First-principles data

LaZn2GaGe (space group No. 44); HSE12s+SOC; calculated band gap: 0.00 eV
Si5Ge (space group No. 156); DFT-HSE06; volume: 20.5 Å³/atom
Ag2SnSTeSe (space group Cc); PET-OMat-S (machine-learned potential); energy of formation: -0.20 eV/atom
ZrNbWAl9 (space group No. 42); DFT-HSE06; calculated band gap: 0.00 eV
YAgGa (space group P63/mmc); MS-PBEl; volume: 21.3 Å³/atom
B2 PdCu (space group No. 221), (111) biaxial strain, ε = -0.5%; DFT-HSE06; volume: 13.4 Å³/atom; vs measured: unstrained PdCu (Pm-3m): volume 13.34 Å³/atom (diffraction)
Ca3Ga2As4 (space group C2/c); r2SCAN+SOC; volume: 24.3 Å³/atom
CdLuAsS (space group No. 160), cell parameters taken from CdInAsS; DFT (LDA); calculated smallest direct gap: 1.177 eV
TiVC (space group No. 109); DFT-PBEsol; volume: 11.7 Å³/atom
Mn2Al (space group Fmmm); DFT-HSE06 (remark: doubtful: a missing or small moment may come from starting with too little spin, or none); density of states within about 0.4 eV of the Fermi level: 0.665 states/eV per atom
L12 TiRh3, uniaxial [111] strain of +1.5%; DFT-PBEsol (remark: without LO-TO splitting); top optical phonon: 229 cm-1
W2Al2S5O3 (space group No. 1); DFT-HSE06; energy of mixing from WAlO4 and WAlS4 in the P21/c structure: 44.67 meV/atom
SnSc4Se7 (space group No. 164); DFT (LDA); mean electron mass: 0.87 m_e
B11 TiAg (space group No. 129), uniaxial [110] strain of +1.6%; DFT-PBEsol; density of states within about 0.2 eV of the Fermi level: 0.438 states/eV per atom; mean Fermi velocity: 3.954 10⁵ m/s; energy relative to the unstrained cell: 1.049 meV/atom; uniaxial stress, positive in tension: 1.216 GPa
TaAl2 (space group Cmmm); DFT (LDA); calculated band gap: 0.00 eV
Mg5OTe4 (space group No. 119); r2SCAN+D3(BJ) (remark: doubtful); hole mass (harmonic mean over directions): 0.654 m_e